DFT results

| crystal | symmetry | system | experimental value | theory | remark | result |
|---|---|---|---|---|---|---|
| CoCu₃ | No. 65 | - | - | DFT (PBEsol) | - | average volume per atom 11.1 A^3/atom |
| ordered ZnSi₀.₅Ge₀.₅N₂ | No. 7 | +1% (001) biaxial strain | - | mBJ | - | effective mass of electrons 0.30 m0 |
| ordered Zr₀.₅Ti₀.₅Si | No. 31 | uniaxial strain ∥ [100]: -3% | - | DFT (PBE) | - | lattice parameter a 3.615 angstrom; b-axis length 6.867 angstrom; c lattice constant 5.208 angstrom; crystal density 5.015 g/cm^3; mean nearest-neighbour (NN) spacing 2.523 angstrom; shortest center-to-vertex distance in the Ti coordination polyhedron 2.567 angstrom |
| BiSbS₃ | - | freestanding sheet | - | WC | doubtful | IP 6.48 eV |
| B2 RuAl | Pm-3m | - | volume = 13.39 Å³/atom (diffraction) | r²SCAN+rVV10 | - | average volume per atom 13.2 A^3/atom |
| SrAl₂TiO₆ | No. 123 | in the unit cell of SrAl₂ZrO₆ | - | DFT (PBEsol) | - | effective mass of electrons 0.90 m0 |
| Sr₂TiSnO₆ | No. 123 | +1.12% shear deformation between [001] and [100] | - | DFT (PBEsol) | - | computed direct band gap 3.044 eV |
| Sc₂Se₂Te | No. 160 | - | - | rev-vdW-DF2 | - | crystal density 4.901 g/cm^3; mean nearest-neighbour (NN) spacing 2.740 angstrom; lattice parameter a 3.911 angstrom; c lattice constant 28.82 angstrom; average Sc-site bond length (6 nearest neighbors) 2.780 angstrom |
| rhombohedral BaTiO₃ | - | - | BaTiO3 (P4mm): band gap = 3.2 eV | DFT (PBEsol) | - | computed E_gap 2.56 eV |
| Hf₃SiO₈ | No. 215 | - | - | DFT (PBE) | - | bulk elastic modulus 235 GPa |
| Fe₃GaO₆ | No. 146 | +0.5% (0001) biaxial strain | - | MACE-MPA-0 (machine-learned potential) | - | E(ε) − E(0) 0.480 meV atom⁻¹; avg. in-plane stress (+ = tension) 1.476 GPa |
| Cd₇S₅Se₂ | No. 119 | - | - | DFT (PBEsol) | - | lattice parameter a 4.180 angstrom; c lattice constant 41.29 angstrom; crystal density 5.088 g/cm^3; mean nearest-neighbour (NN) spacing 2.546 angstrom |
| RhCo₃ | No. 25 | - | - | MACE-MPA-0 (machine-learned potential) | - | lowest ω_opt(Γ) (< 0 if imaginary) 115.2 cm^-1 |
| VPt₂S₃Se₃ | No. 156 | - | - | rev-vdW-DF2 | - | net magnetization 0.12 μB/atom |
| Sn2ZrNbO6 | R3m | - | - | MACE-MPA-0 (machine-learned potential) | - | G_VRH 25.54 GPa; E_VRH 70.25 GPa; single-crystal elastic constant C11 160.5 GPa; single-crystal elastic constant C12 91.40 GPa; single-crystal elastic constant C13 63.12 GPa; single-crystal elastic constant C33 114.0 GPa |
| Cd3ZnTe2Se2 | Pm | -1.5% biaxial strain in the (001) plane | - | PET-OMat-S (machine-learned potential) | - | E(ε) − E(0) 2.983 meV atom⁻¹; avg. in-plane stress (+ = tension) -1.012 GPa |
| rhombohedral Sb | R-3m | - | density = 6.7 g/cm³ (rhombohedral, 293 K), a = 4.307, c = 11.273 Å (rhombohedral, hexagonal axes) | DFT (PBEsol) | - | crystal density 6.782 g/cm^3; mean nearest-neighbour (NN) spacing 2.933 angstrom; lattice parameter a 4.324 angstrom; c lattice constant 11.04 angstrom; average Sb-site bond length (6 nearest neighbors) 3.111 angstrom |
| GeC2O6 | C2 | - | - | HSE06@PBE | - | computed direct band gap 6.644 eV |
| ordered Ge₁.₅Si₁.₅N₄ | No. 174 | at 5 GPa | - | HSE06@PBE | - | computed direct band gap 4.771 eV |
| LaCrO3 | Pnma | - | ordered moment = 2.8 μB (for Cr, give or take 0.2) | AM05 | not the ground state | highest spin moment of any atom 2.639 μB |
| W₄Ta₃ | No. 12 | - | - | MACE-MPA-0 (machine-learned potential) | without LO-TO splitting | highest optical phonon frequency at Γ 190 cm^-1 |
| BaMgTe₂O₇ | No. 40 | uniaxial strain ∥ [100]: +3% | - | PET-OMat-S (machine-learned potential) | - | E(ε) − E(0) 6.931 meV atom⁻¹; applied uniaxial stress (σ > 0 for tension) 4.986 GPa |
| ordered Ge₀.₇₅Si₀.₂₅O₂ | No. 5 | - | - | DFT (PBEsol) | - | hole effective mass mh* harmonically averaged over directions 2.714 m0 |
| InGaS2 | P4/mmm | - | - | r2SCAN meta-GGA | doubtful | Fermi velocity averaged over the Fermi surface 8.522 10⁵ m/s |
| Ga2NAs | P-4m2 | +3.38% shear strain between [100] and [001] | - | PET-OMAD-S (machine-learned potential) | - | lowest ω_opt(Γ) (< 0 if imaginary) 110.2 cm^-1 |
| IrCo₂Pt | No. 119 | +0.5% (100) biaxial strain | - | DFT (PBEsol) | - | net magnetization 0.77 μB/atom |
| Au₃Ag₃Ga₂ | No. 187 | in the unit cell of Au₃Ag₃Sn₂ | - | PBE+D3 | - | density of states N(E) averaged over approximately EF ± 0.2 eV 0.403 states/eV per atom |
| Au2CdSnO4 | P4mm | - | - | LDA+U | - | density of states N(E) averaged over approximately EF ± 0.2 eV 0.257 states/eV per atom |
| AuNiO2 | P63/mmc | - | - | MACE-MPA-0 (machine-learned potential) | - | average volume per atom 11.9 A^3/atom |
| ordered W₀.₅Mo₀.₅PBr | No. 187 | at 0.5 GPa | - | rev-vdW-DF2 | - | lattice parameter a 3.220 angstrom; c lattice constant 12.38 angstrom; crystal density 7.495 g/cm^3; mean nearest-neighbour (NN) spacing 2.550 angstrom; shortest center-to-vertex distance in the Mo coordination polyhedron 2.642 angstrom; maximum distance from Mo to its first-shell neighbors 2.642 angstrom |
| ordered SnZr₀.₅Ti₀.₅O₃ | No. 25 | - | - | LAK | doubtful: it includes the strain energy of another functional's geometry | heat of formation -2.61 eV per atom |
| MgCd3Se4 | Amm2 | - | - | DFT (PBE) | doubtful | total (electronic + ionic) dielectric constant 10.4 |